{"compound": "Ba3Tl2P4", "space_group": "C2/c", "method": "r2SCAN", "mean bond length between the Tl site and its 4 nearest neighbours [Å]": 2.672}
{"compound": "KRuO3", "space_group": "Pm-3m", "method": "r2SCAN", "incompressibility [GPa]": 193}
{"compound": "C2CsNiRb", "space_group": "P-6m2, hexagonal", "method": "PBEsol", "effective mass of electrons [m_0]": 0.28}
{"compound": "Ge4NbTa2Ti3", "space_group": "Amm2, orthorhombic", "system": "+2% (001) biaxial strain", "method": "r2SCAN", "first-shell Nb bond distance (max.) [Å]": 2.755, "ε_zz (z normal to the (001) plane) [%]": -1.310}
{"compound": "Fe3Ni12Pd", "space_group": "P4/mmm, tetragonal", "method": "PET-OMat-S (machine-learned potential)", "formation energy [eV atom⁻¹]": -0.06}
{"compound": "C2Hf3ScTe2", "space_group": "P-3m1, trigonal", "system": "P-3m1 configuration, 17% heteroatomic pairs", "method": "HSE06", "N(E) within ~0.4 eV of E_F [states/eV per atom]": 0.246}
{"compound": "MoS2Se2V", "space_group": "R3m, rhombohedral", "system": "-2.4% (0001) biaxial strain", "method": "r2SCAN+D3(BJ)", "N(E) within ~0.2 eV of E_F [states/eV per atom]": 0.126, "spin polarization around the Fermi energy [%]": -56.55, "highest spin magnetic moment among all atomic sites [μB]": 0.969, "energy relative to the unstrained structure [meV atom⁻¹]": 16.83, "mean biaxial stress (tension positive) [GPa]": -6.095}
{"compound": "MnS4Y2", "space_group": "Fd-3m, cubic", "method": "rSCAN", "hole effective mass (harmonic mean over directions) [m_0]": 0.507, "highest spin magnetic moment among all atomic sites [μB]": 4.364}
{"compound": "LiMg2Ni", "space_group": "Fm-3m, cubic", "method": "HSE06", "calculated band gap [eV]": 0.00}
{"compound": "Ta2W3", "space_group": "R-3m", "system": "-1.5% uniaxial strain along [0001]", "method": "r2SCAN-L", "calculated band gap [eV]": 0.00}
{"compound": "Pd7Cu2", "space_group": "C2/m", "method": "WC", "N(E) within ~0.2 eV of E_F [states/eV per atom]": 1.306}
{"compound": "N4Ti3V2", "space_group": "C2/m, monoclinic", "system": "pressure: 8 GPa", "method": "PBEsol", "N(E) within ~0.2 eV of E_F [states/eV per atom]": 0.285}
{"compound": "N2Se2Sr5", "space_group": "C2/m, monoclinic", "system": "pressure: 8 GPa", "method": "LDA", "effective mass of electrons [m_0]": 0.24}
{"compound": "Al6Co2IrRh2Ru", "space_group": "Pmm2, orthorhombic", "system": "Pmm2 configuration, 17% heteroatomic pairs", "method": "HSE06", "N(E) within ~0.4 eV of E_F [states/eV per atom]": 0.179, "spin polarization around the Fermi energy [%]": -1.38, "highest spin magnetic moment among all atomic sites [μB]": 1.191}
{"compound": "C5H4Cl2OS2", "space_group": "C2/c, monoclinic", "system": "at the lattice parameters of C5H4Br2OS2", "method": "SevenNet-0+D3(BJ) (machine-learned potential)", "incompressibility [GPa]": 9}
{"compound": "scheelite-type SrMoO4", "space_group": "I41/a", "system": "at 8 GPa", "method": "r2SCAN", "average volume per atom [Å^3/atom]": 13.4, "observed": "SrMoO4 (I41/a) at ambient pressure: volume = 14.64 Å³/atom (298 K, diffraction)"}
{"compound": "Ni2Se3", "space_group": "Cmcm", "method": "rev-vdW-DF2", "remark": "doubtful: the gap is so narrow that the bands may be crossed or inverted", "calculated band gap [eV]": 0.14}
{"compound": "Au2In4Pb", "space_group": "I4mm", "method": "PBEsol", "average volume per atom [Å^3/atom]": 23.2}
{"compound": "InGaSb2", "space_group": "P4/mmm", "system": "+2% uniaxial strain along [110]", "method": "PBEsol", "N(E) within ~0.2 eV of E_F [states/eV per atom]": 0.574, "average electron speed at the Fermi level [10⁵ m/s]": 8.711}
{"compound": "FeNi8Pt3", "space_group": "P2/m, monoclinic", "system": "-1.5% (100) biaxial strain", "method": "SevenNet-l3i5 (machine-learned potential)", "average volume per atom [Å^3/atom]": 12.0}
{"compound": "C2Cr3N4Ta3", "space_group": "P3m1, trigonal", "method": "MS-B86bl", "magnetic moment [μ_B/atom]": 0.58}
{"compound": "AlBiO6Zn2", "space_group": "R3, rhombohedral", "method": "AM05", "average volume per atom [Å^3/atom]": 10.8}
{"compound": "PdSi2", "space_group": "C2/m, monoclinic", "method": "LDA", "N(E) within ~0.2 eV of E_F [states/eV per atom]": 0.275}
{"compound": "Ba2MnNPt", "space_group": "P4/mmm, tetragonal", "system": "pressure: 4 GPa", "method": "r2SCAN+rVV10", "remark": "doubtful: the average over energy may be far from the value at the Fermi level itself, and can even change the other way", "N(E) within ~0.4 eV of E_F [states/eV per atom]": 0.302}